compound & symmetry & case & experiment & theory & remark & ionization potential (IP) [eV] \\
\hline
BSe & R3m, rhombohedral & atomically thin sheet, 4 layers thick & - & rev-vdW-DF2 & doubtful & 5.43 \\
ScAgTe$_2$ & R3m, rhombohedral & (11$\bar{2}$0) face, film thickness 6.3 Å & - & LDA & - & 5.51 \\
AsP$_5$ & - & atomically thin sheet & - & LDA & doubtful & 5.26 \\
ZrHgS$_2$ & R$\bar{3}$m, rhombohedral & (11$\bar{2}$0) face, film thickness 7.2 Å & - & r2SCAN & - & 5.24 \\
SnSe & I4/mmm & (110) surface, 12.1 Å film & SnSe (orthorhombic (GeS-type, Pnma)): ionisation energy = 4.92 eV ((100) face, XPS secondary cut-off) & r2SCAN & - & 4.25 \\
Sn$_2$NiF$_6$ & P$\bar{3}$, trigonal & (10$\bar{1}$0) face, film thickness 10.1 Å & - & r2SCAN & - & 6.30 \\
TlCl & Fm$\bar{3}$m, cubic & (110) face, film thickness 11.2 Å & - & sX-LDA & - & 5.83 \\
TiSnS3Se & - & neutral Sn-on-Ti antisite (next to 4 S and 2 Se) in a sheet, 36-atom cell & - & r2SCAN & doubtful & 6.33 \\
Ca$_4$GeS$_5$ & - & thin film exposing the (100) face, around 9 Å in thickness, indices relative to the ordered structure's axes & - & PBEsol & - & 4.28 \\
Ag$_2$CdGeSe$_3$Te & Cm, monoclinic & (010) face, film thickness 8.4 Å & - & r2SCAN & - & 5.85 \\
MoSeTe & P63mc & sheet, 2 layers & - & sX-LDA & doubtful & 6.01 \\
ordered In$_{0.75}$Al$_{0.25}$As$_{0.5}$Sb$_{0.5}$ & P3m1, trigonal & (11$\bar{2}$0) face, film thickness 8.8 Å & - & PBEsol & - & 4.93 \\
Cd3S2Te & Fdd2 & (010) surface, 12.8 Å film & - & HISS+SOC & - & 6.39 \\
In$_2$S$_2$Se & - & atomically thin sheet & - & PBEsol & - & 6.54 \\
Ca2LaBiO6 & R-3 & (11-20) surface, 9.0 Å film & - & HSE06 & - & 6.42 \\
AuInTe$_2$ & Pccm, orthorhombic & atomically thin sheet, 1 monolayer & - & rVV10 & - & 5.62 \\
Sr$_2$MgBi$_2$ & Cmc2$_1$, orthorhombic & (110) face, film thickness 18.8 Å & - & HISS & - & 3.35 \\
(110)-oriented K2NaRhF6 surface & Fm-3m & 8.9 Å film & - & PBEsol & - & 5.00 \\
InGa3Se3S & Pm & sheet, 2 layers & - & PBEsol+D3(BJ) & doubtful & 5.50 \\
Cs$_2$SrZn$_2$S$_4$ & C2/m, monoclinic & (010) face, film thickness 6.1 Å & - & HISS & - & 4.36 \\
Sr$_2$CN$_2$F$_2$ & P$\bar{3}$m1, trigonal & (11$\bar{2}$0) face, film thickness 10.0 Å & - & optB88-vdW & - & 4.15 \\
AsP & R$\bar{3}$m, rhombohedral & atomically thin sheet, 2 layers thick & - & rVV10 & - & 5.64 \\
Al$_2$O$_3$ & P2$_1$/c, monoclinic & (001) face, film thickness 10.1 Å & - & r2SCAN & - & 7.76 \\
CaV2O6 & C2/c & (001) surface, 8.3 Å film & - & PBEsol & - & 6.81 \\
Gadox (Gd$_2$O$_2$S) & - & (11$\bar{2}$0) face, film thickness 5.7 Å & - & HSE06 & - & 4.62 \\
ordered GeS$_{0.5}$Se$_{0.25}$Te$_{0.25}$ & R3m, rhombohedral & (11$\bar{2}$0) face, film thickness 7.8 Å & - & PBEsol & - & 4.87 \\
BaZnOS & Pca2$_1$, orthorhombic & (110) face, film thickness 10.2 Å & - & WC & - & 3.77 \\
MgBe$_2$P$_2$ & P$\bar{3}$m1, trigonal & (11$\bar{2}$0) face, film thickness 5.4 Å & - & BLYP & - & 4.74 \\
LaPtSbO$_6$ & P312, trigonal & (11$\bar{2}$0) face, film thickness 7.9 Å & - & r2SCAN+rVV10 & - & 6.15 \\
GaB$_2$As$_2$Sb & Imm2, orthorhombic & (100) face, film thickness 3.5 Å & - & r2SCAN+SOC & - & 5.12 \\
CuSnBiTe$_3$ & P2$_1$/m, monoclinic & (010) face, film thickness 8.5 Å & - & vdW-DF2 & - & 4.76 \\
VTe2H & R3m & sheet, 3 layers & - & HISS & - & 5.29 \\